DFT results

MgPb4Se3Te2 (Cm), +0.75% shear strain between [100] and [010] by mBJ → computed smallest direct gap 1.366 eV
NbWMoS6 (Cm) by DFT-LDA → density of states within about 0.2 eV of the Fermi level 0.321 states/eV per atom
ordered In0.875Al0.125P0.75Sb0.25 (Pm), fixed In7AlAs6Sb2 cell by r2SCAN meta-GGA → mean distance to the nearest neighbour 2.604 Å, mean distance from the P site to its 4 nearest neighbours 2.633 Å
WPb2 (P6222) by DFT (PBEsol) → density of states within about 0.2 eV of the Fermi level 0.696 states/eV per atom
CsAu2Cl3 (Cmcm) by rev-vdW-DF2 (remark: doubtful: it relaxed to a cell whose proportions differ from the given one's by over 8%) → mean electron mass 0.58 m_e
ordered Mg0.75Cd0.25S (P-43m), -1.5% (111) biaxial strain by SevenNet-l3i5 (machine-learned potential) → volume 23 Å³/atom
8H-ZnS (P63mc), +2% strain along [0001], no Poisson relaxation by DFT (PBE) → computed band gap 1.9 eV; vs measured: unstrained ZnS (8H, P63mc): band gap = 3.83 eV
CaNdV2O5 (P4/mmm) by PET-OMat-S (machine-learned potential) → volume 13 Å³/atom
TlAuBi2 (P4/mmm) by DFT-LDA → density of states within about 0.2 eV of the Fermi level 0.509 states/eV per atom
Zr3TiO8 (Amm2) by SevenNet-0 (machine-learned potential) → energy of formation -3.2 eV/atom
ordered Sn0.5Ge0.5 (I-4m2) by DFT (PBEsol) → volume 23 Å³/atom
PbSe (P63/mmc) by DFT (PBE) → mean electron mass 0.23 m_e; vs measured: PbSe (Fm-3m): electron mass = 0.3 m_e (density-of-states)
AlPt3 (Pm-3m) by DFT (PBEsol) → bulk modulus 254 GPa
InTe (P63/mmc) by HSE06@PBE → computed band gap 0.7 eV; vs measured: InTe (P63/mmc): band gap = 2.1 eV (film, 1 layer, scanning tunnelling spectroscopy)
Zr3SiO8 (C2/m) by mBJ → mean electron mass 0.84 m_e
Bi2InSbSe6, two-dimensional crystal by PBE0@PBE → computed smallest direct gap 2.229 eV
Ge2Sb2Te5 (Cm), +2.4% (100) biaxial strain by r2SCAN meta-GGA (remark: doubtful) → energy relative to the unstrained cell 7.933 meV/atom
Hf2SnSiO8 (I-4m2), +3% biaxial strain in the (001) plane by DFT (PBE) → mean electron mass 0.53 m_e
2H-Ag by DFT (PBEsol) (remark: doubtful: it includes the strain energy of another functional's geometry) → energy relative to the fcc structure 3.99 meV/atom
CaAg3 (I4/mmm) by PW91 (remark: doubtful: it relaxed to a cell whose proportions differ from the given one's by over 8%) → computed band gap 0.0 eV
VRuO3 (R32) by DFT (PBE) (remark: doubtful: it includes the strain energy of another functional's geometry) → energy of formation -1.6 eV/atom
Mn3ZnCr8O16 (C222) by PBE+U → net moment 0.2 μB/atom
GeTiO4 (P-4m2), fixed GeSnO4 cell by B3LYP → computed band gap 3.4 eV
TiMoCo (Ima2), +1.2% (100) biaxial strain by EAM (force field) → energy relative to the unstrained cell 3.782 meV/atom, mean in-plane stress, positive in tension 3.364 GPa